First-principles data

According to DFT (r2SCAN), LiSi₂BO₆ [P1] has a ρ of 2.66 g/cm3.

According to r2SCAN+U, Sr2NiUO6 [P21/c] has a ρ of 6.92 g/cm3 and a decomposition energy ΔEd (compound minus competing phases) of 21 meV atom⁻¹.

According to DFT (r2SCAN), PdTh2O5 [C2/m] has a heat of formation of -3.19 eV/atom.

According to r2SCANh, Sr₄Lu₆O₁₃ [P2₁/m] has a V/N of 14.2 Å3/atom.

At the DFT (r2SCAN) level, Mn₂FeAl [P4mm] shows a highest magnetic moment on any atom of 3.44 μB, a magnetization of 0.00 T, a magnitude of the spin polarisation P at the Fermi energy of 0.0 % and a FM stabilisation energy against the most favourable competing order of -164 meV per magnetic atom.

Experiment gives KCuThS3 (Cmcm) an optical gap of 2.95 eV (at an unstated temperature, by optical spectroscopy). According to HSEsol, KCuThS3 [Cmcm] has a calculated band-gap energy of 2.95 eV.

According to r2SCAN+rVV10, Ni(NH₃)₂I₂ [C2/m] has a highest magnetic moment on any atom of 1.47 μB, a magnetization of 0.00 T and a FM stabilisation energy against the most favourable competing order of -8 meV per magnetic atom.

According to DFT (r2SCAN), Sr₂Sb₂O₂Se₃ [C2/m] has a heat of formation of -1.68 eV/atom.